- NdTeF (P4/nmm): DFT (r2SCAN) bulk modulus B_0 76 GPa
- Mo₂IrB₂ (No. 58): DFT (r2SCAN) volume per atom 11.2 Å³ per atom [experiment: volume = 11.20 Å³/atom (diffraction)]
- Ce2BiN (P4/nmm): DFT (r2SCAN) mass per unit volume 7.94 g cm⁻³, signed distance to the hull of all other phases (positive above) -9 meV/atom, E_coh 5.21 eV per atom, DOS(E_F) 0.54 per eV per atom
- O-Ti₂NbAl: DFT (r2SCAN) total magnetic moment per atom 0.00 μ_B/atom
- LiY₁₂Co₆ (No. 204): DFT (r2SCAN) (remark: the magnetic order is undecided) total magnetic moment per atom 0.01 μ_B/atom
- NaErTi₂O₆ (No. 26): hybrid DFT (HSE06) (remark: 4f levels left out) calculated band gap 4.55 eV
- ilmenite-type MnGeO3 (R-3): Boltzmann equation in r²SCAN+U (remark: without scattering by spins) r2SCAN+U anisotropy ratio (max/min) of the lattice thermal conductivity at 300 K 1.46, smallest eigenvalue of the κ_lat tensor (r2SCAN+U, T = 300 K) 8.15 W m-1 K-1, Tr(κ_ph)/3 at 300 K from the phonon Boltzmann equation at the r2SCAN+U level 10.63 W m-1 K-1
- Pb₂PtO₆(1 0 1) slab (No. 58): DFT (r2SCAN) valence band maximum below the vacuum level 6.63 eV